Calculated properties

rhombohedral SbBS (R-3m) / mBEEF (remark: doubtful: it includes the strain energy of another functional's geometry) / E_f 0.48 eV/atom
rhombohedral Ti2BiAs (R-3m) / PBEsol / elastic stiffness coefficient c13 79.11 GPa / elastic stiffness coefficient c33 151.3 GPa / elastic stiffness coefficient c44 74.35 GPa / νH 0.288 / vL (polycrystal) 4.565 km s⁻¹ / S-wave velocity of the polycrystalline material 2.489 km s⁻¹
hexagonal dihafnium sulfide (Hf2S) (P63/mmc), -2.4% uniaxial strain along [1-100] / r2SCAN (remark: doubtful) / D(E) averaged from about 0.2 eV below to about 0.2 eV above EF 0.451 states/eV per atom
triclinic C10H12N2O4 (P-1) / r²SCAN+D3(BJ) / lattice parameter a 4.880 Å / b-axis length 6.258 Å / volumetric mass density 1.556 g/cm³ / average nearest-neighbor distance 1.132 Å [lab value: a = 4.954, b = 6.419, c = 8.418 Å (single crystal, 294 K, single-crystal X-ray diffraction, on the paper's own axes)]
monoclinic HfVSeTe3 (Pm) / HSE06 (remark: doubtful: it includes the strain energy of another functional's geometry) / E_f -0.88 eV/atom
tetragonal SrAu4Sb4 (I4/m) / optB88-vdW / D(E) averaged from about 0.2 eV below to about 0.2 eV above EF 0.268 states/eV per atom
rhombohedral SrAuO2 (R-3m) / PBEsol / compression modulus 62 GPa
trigonal CaZn7O8 (P3m1) / PBEsol / E_f -1.65 eV/atom
hexagonal CaCu (P63/mmc) / PBEsol / E_f -0.09 eV/atom
tetragonal Co2VSi2 (I4/mmm) / PET-OMat-S (machine-learned potential) (remark: without LO-TO splitting) / maximum zone-center phonon frequency (no LO-TO splitting) 556 cm⁻¹
D03 triiron aluminide, +1.5% uniaxial strain along [110], other dimensions held / r2SCAN / net spin moment 1.89 Bohr magnetons per atom [lab value: unstrained Fe3Al (Fm-3m): saturation moment per atom 1.3 μB]
C2H4S2 (Pna21) / vdW-DF / average volume per atom 15.3 Å³ per atom
MnPt2Sn (Fm-3m) / PBEsol / lowest q = 0 optical phonon frequency ν_opt (minus sign if imaginary) 64.29 cm⁻¹
SrAuSn2Ge (I4mm) / BEEF-vdW / E_f -0.37 eV/atom
Fe5Pb (P4/mmm), no spin / r2SCAN / D(E) averaged from about 0.4 eV below to about 0.4 eV above EF 2.194 states/eV per atom / ΔE relative to the FM-initialized calculation 1094 meV per Fe atom
cubic potassium hexaboride (KB6) (Pm-3m) / r2SCAN / compression modulus 140 GPa
tetragonal FeBiO4 (I41md) / r2SCAN (remark: doubtful: two programs disagree under PBEsol) / D(E) averaged from about 0.4 eV below to about 0.4 eV above EF 0.160 states/eV per atom / spin polarization near the Fermi level -10.15 %
rhombohedral CsVCl6 (R-3m) / LDA+SOC / harmonic mean of the directional hole effective masses 1.907 mₑ
hexagonal Zr4ZnC2Bi (P-6m2) / PBEsol / reflectivity at 589 nm 48.60 % / refractive index at 589 nm 2.671 / k (589 nm) 2.704 / refractive index at 193 nm 1.824 / k (193 nm) 2.341
Ga7As4Sb3 (R3) / SevenNet-l3i5 (machine-learned potential) / elastic stiffness coefficient c44 21.82 GPa / νH 0.288 / empirically estimated Vickers hardness 3.649 GPa / vL (polycrystal) 3.940 km s⁻¹ / S-wave velocity of the polycrystalline material 2.149 km s⁻¹ / elastic Debye temperature θD 240.4 K
orthorhombic In3B2SbAs4 (Imm2), -2.4% uniaxial strain along [100] / r2SCAN / average volume per atom 22.8 Å³ per atom
Mg2V2O7 (P-1), +1% uniaxial strain along [010] / PBEsol (remark: doubtful) / harmonic mean of the directional hole effective masses 2.497 mₑ
trigonal CsYCdCl6 (P312) / PBEsol / E_f -1.90 eV/atom
rhombohedral Zr2In2C (R-3m) / PET-OMAD-S (machine-learned potential) / average volume per atom 19.6 Å³ per atom